First-principles data

| Formula | Symmetry | Case | Method | Remark | Result | experiment |
|---|---|---|---|---|---|---|
| Nb4AlGeC2 | P-6m2 | - | DFT-r2SCAN | - | electron-phonon resistivity at 300 K 19.8 μΩ·cm | - |
| Hf-Ti-Al compound HfTi2Al4 | #139 | - | r²SCAN+rVV10 | - | DOS near EF (about ±0.2 eV) 0.662 states/eV per atom | - |
| Rb4AlGa3Si2Ge2 | Imm2 | - | DFT-r2SCAN | - | volume 29.9 A^3/atom | - |
| Cu2ZnCdV2O8 | C2/m | +4.5% biaxial strain in the (001) plane | DD-RSH-CAM | - | calculated minimum direct energy gap 4.172 eV | - |
| 15R-zinc sulfide | - | [11-20] axis strained uniaxially by +1.2% | MACE-MPA-0 (machine-learned potential) | - | strain-induced change in total energy 0.751 meV atom⁻¹; σ_uniaxial (tensile > 0) 0.987 GPa | - |
| RbMgCl3 | Pm-3m | -1% biaxial strain in the (110) plane | DFT-HSE06 | - | calculated minimum direct energy gap 6.061 eV; strain-induced change in total energy 1.095 meV atom⁻¹; average of the two in-plane principal stresses (tension taken as positive) -0.702 GPa | - |
| Sc-Zr-Ga compound ScZrGa4 | #216 | - | DFT-HSE06 | - | volume 17.2 A^3/atom | - |
| Sc2In2AlN5 (scandium indium aluminum nitride) | #160 | under 2 GPa pressure | DFT-HSE06 | - | calculated VBM–CBM gap 2.98 eV | - |
| CuPt-ordered InAlP2 | - | under 1.5 GPa pressure | DFT-PBEsol | - | lowest optical-branch frequency at the BZ center (negative for an imaginary mode) 72.48 cm-1; isotropic average of the lattice thermal conductivity tensor at 300 K 35.48 W m⁻¹ K⁻¹; in-plane (⊥ c) lattice thermal conductivity at 300 K 39.68 W m⁻¹ K⁻¹; c-axis lattice thermal conductivity at 300 K 27.08 W m⁻¹ K⁻¹; directionally averaged lattice thermal conductivity at 300 K without isotope scattering 35.60 W m⁻¹ K⁻¹ | - |
| BaRhCoSb2 | I-4m2 | - | PET-OMat-S (machine-learned potential) | - | VRH shear modulus G 17.53 GPa; VRH-averaged elastic modulus E 46.58 GPa; single-crystal elastic constant C11 96.37 GPa; single-crystal elastic constant C12 27.96 GPa; single-crystal elastic constant C13 41.89 GPa; single-crystal elastic constant C33 39.88 GPa | - |
| Y-Ir-Li compound Y2Ir2Li | #71 | - | DFT-HSE06 | - | DOS near EF (about ±0.2 eV) 0.314 states/eV per atom | - |
| AuCN | P6mm | - | optB88-vdW | without LO-TO splitting | highest phonon wavenumber at q = 0 (without LO–TO splitting) 2208 cm-1 | highest zone-centre phonon = 2236 cm⁻¹ (powder, infrared spectroscopy) |
| Cs2CaH2F2 | #139 | - | DFT-HSE06 | - | Debye temperature derived from elastic moduli 228.0 K | - |
| Ba3GeO | #221 | - | MACE-MPA-0 (machine-learned potential) | - | VRH shear modulus G 21.99 GPa; VRH-averaged elastic modulus E 55.99 GPa; single-crystal elastic constant C11 78.58 GPa; single-crystal elastic constant C12 22.39 GPa; single-crystal elastic constant C44 18.65 GPa; Poisson's ratio νH in the Hill approximation 0.273 | - |
| TaNb3As2P2 | #8 | -2.4% (001) biaxial strain | MACE-MPA-0 (machine-learned potential) | - | volume 16.0 A^3/atom | - |
| rhombohedral perovskite lanthanum gallate | - | - | DFT (LDA) | - | heat of formation -3.04 eV per atom | - |
| hafnium disilicide (HfSi2) | #180 | - | AM05 | doubtful: it includes the strain energy of another functional's geometry | heat of formation -0.62 eV per atom | - |
| SiO2 | C2 | -1.6% biaxial strain in the (010) plane | Tersoff (force field) | without LO-TO splitting | highest phonon wavenumber at q = 0 (without LO–TO splitting) 1258 cm-1 | unstrained SiO2 (P42/mnm): highest zone-centre phonon = 966.2 cm⁻¹ (Raman) |
| In-Y-Zn-Al compound InY4Zn2Al | #166 | - | DFT-r2SCAN | - | volume 23.9 A^3/atom | - |
| MgCdTeS | #6 | applied [001]–[010] shear of +1.8% | PET-MAD-S 1.6 (machine-learned potential) | without LO-TO splitting | highest phonon wavenumber at q = 0 (without LO–TO splitting) 334 cm-1 | - |
| Ag-In compound Ag2In3 | #164 | - | vdW-DF2 | - | DOS near EF (about ±0.2 eV) 0.497 states/eV per atom | - |
| In3Ga2AlN6 (indium gallium aluminum nitride) | #156 | - | DFT-HSE06 | - | calculated minimum direct energy gap 1.266 eV | - |
| CsAgPo | #129 | +3% (001) biaxial strain | DFT-PBEsol | - | calculated VBM–CBM gap 0.41 eV | - |
| Be5NbO6 (beryllium niobium oxide) | #12 | - | DFT-r2SCAN | - | crystallographic density Dx 4.098 g/cm3; average nearest-neighbor distance 1.662 angstrom; cell length a 4.544 angstrom; unit-cell parameter b 9.570 angstrom; length of lattice vector c 4.481 angstrom; β (conventional cell) 103.3 deg | - |
| InAl3SbAs3 | #6 | - | DFT-r2SCAN | - | electron band mass 0.12 m_e | - |
| K2GaCoO4 (potassium gallium cobalt oxide) | #6 | cell parameters taken from K2AuCoO4 | LC-ωPBE | - | calculated VBM–CBM gap 9.17 eV | - |
| Y3PSe2 | P-3m1 | - | DFT-PBEsol | - | lowest optical-branch frequency at the BZ center (negative for an imaginary mode) 102.0 cm-1; phonon contribution to the basal-plane electrical resistivity at 300 K 22.59 μΩ·cm; phonon resistivity ρph parallel to c at T = 300 K 21.04 μΩ·cm; λep 0.429; average distance an electron travels between collisions at 300 K 6.493 nm | - |
| MnMoN2 | P63/mmc | - | WC | not the ground state | magnetization M 1.23 μB/atom | - |
| GaAl3BP5 | R3m | -1% biaxial strain in the (0001) plane | DFT-r2SCAN | doubtful | static dielectric constant ε0 10.1 | - |
| Cd4Hg2STe5 | #156 | -1% (0001) biaxial strain | DFT-r2SCAN | - | lattice strain perpendicular to the (0001) planes 0.835 % | - |
| BaTiAs2O8 | #147 | - | DFT-HSE06 | - | volume 14.7 A^3/atom | - |
| Sc2SeS | R-3m | - | DFT-PBEsol | - | Debye temperature derived from elastic moduli 418.6 K | - |